Calculated properties

r2SCAN+rVV10 predicts that CaAl2HfO6 (P4/mmm, tetragonal) has an elastic constant C13 of 122.5 GPa, an elastic constant C33 of 416.6 GPa, an elastic constant C44 of 154.8 GPa, a polycrystalline Poisson's ratio ν (Hill average) of 0.223, a longitudinal acoustic velocity (polycrystalline average) of 8.185 km/s and a transverse elastic wave velocity in the polycrystal of 4.886 km/s.
As measured, unstrained SnO2 (P42/mnm) has a volume of 11.97 Å³/atom (diffraction). LDA gives tetragonal rutile stannic oxide (-2% uniaxial strain along [001]) a volume per atom of 12.1 Å3/atom.
PBE gives a free-standing 2D crystal of copper monosulfide (CuS) a vacuum work function of 5.77 eV.
When Ca5Si3 (I4/mcm) is measured, the formation enthalpy is -442.4 kJ/mol (powder, 298 K, Knudsen effusion mass spectrometry and microbalance). PET-OMat-S (machine-learned potential) gives Ca5Si3 (I4/mcm, tetragonal) an E_f of -0.49 eV atom⁻¹.
HSE06 gives SnSi2Ge3 (I-4m2, tetragonal) (+2.4% shear strain between [100] and [001]) a computed lowest direct band-gap energy E_dir of 0.742 eV.
In experiments on HgS (cinnabar, P3121), the highest zone-centre phonon is 347.6 cm⁻¹ (powder, Raman spectroscopy). PBE predicts that wurtzite mercuric sulfide (remark: without LO-TO splitting) has a top zone-centre optical mode of 264 cm-1.
SevenNet-l3i5 (machine-learned potential) predicts that Pt2Cu3Al3 (P-6m2, hexagonal) (remark: without LO-TO splitting) has a top zone-centre optical mode of 364 cm-1.
GFN1-xTB (tight binding) predicts that In3AlN4 (Pm, monoclinic) (-1.5% uniaxial strain along [010]) has a volume per atom of 16.0 Å3/atom.
HSE06@PBE predicts that RbAu3Se2 (P-3m1, trigonal) (+3.6% biaxial strain in the (0001) plane, other dimensions held) has a computed lowest direct band-gap energy E_dir of 2.611 eV.
Measurements on unstrained BiSI (Pnma) find an optical gap of 1.64 eV (optical absorption). LDA predicts that demicheleite-(I) (BiSI) (Pnma) (-3% uniaxial strain along [100]) has a computed band-gap energy of 1.44 eV.
HSE06 gives SrTi2ZrO6 (R32) a max. atomic spin moment ms of 0.633 μ_B.
PBE predicts that K5CuS3 (P-62m) has a computed band-gap energy of 0.55 eV.
r²SCAN predicts that K4Fe2O5 (P21/c, monoclinic) has a net spin moment of 0.00 μB/atom.
PBEsol gives SnTiO2S2 (Cmmm) (remark: doubtful) a harmonic average of the effective mass of holes over crystal directions of 0.883 mₑ.
PBEsol+D3(BJ) gives AlBP2 (P-6m2, hexagonal) (at 1.5 GPa) a density of states within about 0.4 eV of the Fermi energy of 0.289 states/eV per atom.
r²SCAN gives GaLuO3 (R-3, rhombohedral) a computed lowest direct band-gap energy E_dir of 4.539 eV.
PBE predicts that CrB-type calcium monosilicide (-3% uniaxial strain along [010]) has a distance from Ca to its farthest first-shell neighbor of 3.924 angstrom and a mean transverse normal strain of 0.699 %.
PBEsol gives a free-standing 2D crystal of WMoO6 (+1.6% biaxial strain in its plane) a thickness t measured between outermost atomic centres of 6.184 angstrom.
PET-OMat-S (machine-learned potential) predicts that lonsdaleite (carbon) (P63/mmc, hexagonal) (-3% biaxial strain in the (10-10) plane) has a strain energy per atom of 41.96 meV per atom and an average in-plane normal stress (+ tensile, − compressive) of -41.32 GPa.
SevenNet-0 (machine-learned potential) predicts that Pt2Ni2GeSi3 (Pm, monoclinic) has a Voigt–Reuss–Hill shear modulus of 37.43 GPa and an E_VRH of 104.4 GPa.
PBE+U gives Tm3GdCo14B6 (P6/mmm, hexagonal) a volume per atom of 11.5 Å3/atom.
Experiment gives unstrained ZnS (phase not stated) an electron mass of 0.28 m_e (300 K). GLLB-SC gives 8H-zinc sulphide (P63mc, hexagonal) (-2% biaxial strain in the (0001) plane) a conduction-band effective mass of 0.21 mₑ.
PBE gives Sc3GaC (Pm-3m, cubic) an E_f of -0.70 eV atom⁻¹.
GFN1-xTB (tight binding) gives ZrSe2 (P-3m1) (+2% uniaxial strain along [1-100]) (remark: doubtful: it relaxed to a cell whose proportions differ from the given one's by over 8%) a volume per atom of 24.7 Å3/atom.